When Sn3CSi8 [Cm] is calculated with PET-OMAD-S (machine-learned potential), the bulk modulus K is 82 GPa.
When NaCl-type SnSe is calculated with DFT (LDA), the bulk modulus K is 62 GPa. When SnSe (GeS-type orthorhombic (Phase I), Pnma) is measured, the bulk modulus is 39.8 GPa (powder, 300 K, EOS fit to synchrotron XRD P-V data).
When rhombohedral La4Hf3TiO14 [R-3m, rhombohedral] is calculated with MACE-MPA-0 (machine-learned potential), the bulk modulus K is 177 GPa.
We ran DFT-PBEsol on trigonal RuNi2Si6 [P-3m1, trigonal] and found that its bulk modulus K is 162 GPa.